First-principles data

Task: estimate the DFT-PBEsol result for Ag$_2$GeS$_3$ (Cmc2$_1$, #36).
Answer: mean electron mass 0.11 electron masses

Task: estimate the LAK result for SnTi$_2$Ca$_3$O$_9$ (Amm2, #38).
Answer: mean electron mass 1.07 electron masses

Task: estimate the DFT-r2SCAN result for Cu2CoSnSe4 (C2).
Answer: net moment 0.00 μB per atom

Q: What does DFT-HSE06 give for GeSiO4 (Cmmm)?
A: The theoretical band gap is 4.78 eV.

Task: estimate the Tersoff (force field) result for SiGe (P3m1, #156) (under 3 GPa) (remark: without LO-TO splitting).
Answer: top optical phonon 537 cm⁻¹
As measured, Si0.5Ge0.5 (diamond-type random alloy, Fd-3m) has a highest zone-centre phonon of 490 cm⁻¹ (film, 300 K, Raman scattering).

Q: What does DFT-PBE give for Pb$_2$SeTe (P-4m2, #115)?
A: The theoretical smallest direct gap is 0.853 eV.
In experiments on PbSe0.5Te0.5 (alloy, Fm-3m), the band gap is 0.3 eV (300 K, optical gap).

Task: estimate the DFT-PBE result for AgCu3Ni2Sn2 (Amm2).
Answer: volume 14.8 Å³ per atom

Task: estimate the PBE+U result for MoGd$_3$C$_7$ (Cmcm, #63).
Answer: largest spin moment on one atom 6.990 μB

Task: estimate the DFT-PBEsol result for a 2D sheet of zirconium pentatelluride.
Answer: energy of formation -0.48 eV per atom

Q: What does MACE-MPA-0 (machine-learned potential) give for Cu$_3$Mg$_2$O$_5$ (R3m, #160)?
A: The energy of formation is -1.41 eV per atom.

Task: estimate the HSE06@PBE result for a 2D sheet of BiSbSTe$_2$ (ε$_{biax}$ = +4.5% in plane) (remark: doubtful).
Answer: ionization potential 5.68 eV

Task: estimate the DFT-HSE06 result for SnZrBa$_2$O$_6$ (Fm-3m, #225).
Answer: theoretical smallest direct gap 5.878 eV
In the lab, BaZr0.5Sn0.5O3 (alloy, Pm-3m) shows a band gap of 4.2 eV (UV-vis diffuse reflectance at room temperature).